compound & space group & system & method & remark & result & lab value \\
\hline
PtCaAs$_2$O$_8$ & C2/m & (001) plane strained biaxially by +2% & PBEsol & - & static dielectric constant 11.5 & - \\
Ga$_2$Mg & P$\bar{6}$2m & - & LDA & - & volume 17.9 Å³ per atom & Ga2Mg (P63/mmc): volume 19.01 Å³/atom (diffraction) \\
CuRbTe & P6$_3$/mmc & - & LDA & - & calculated smallest direct gap 0.247 eV & - \\
Sn$_3$PtS$_7$Se & R3m & - & r2SCAN & - & lowest optical phonon at the zone centre (negative if imaginary) 68.54 cm⁻¹; mean lattice thermal conductivity at 300 K 8.358 W/(m K); lattice thermal conductivity across the c axis at 300 K 7.229 W/(m K); lattice thermal conductivity along the c axis at 300 K 10.62 W/(m K); mean lattice thermal conductivity at 300 K with a single isotope of each element 8.506 W/(m K) & - \\
Ga$_2$InP$_3$ & C222$_1$ & - & PBEsol & - & formation energy -0.33 eV per atom & - \\
MoTa2W3 & Cmm2 & - & PET-OMAD-S (machine-learned potential) & without LO-TO splitting & highest zone-center phonon 221 cm⁻¹ & - \\
rhombohedral Bi & - & uniaxial strain ε = -1.5% along [1$\bar{1}$00] & r²SCAN+rVV10 & - & volume 35.4 Å³ per atom & unstrained Bi (R-3m): volume 35.07 Å³/atom (78 K, diffraction) \\
RhTeS$_2$ & C2/m & - & PET-OMat-S (machine-learned potential) & without LO-TO splitting & highest zone-center phonon 341 cm⁻¹ & - \\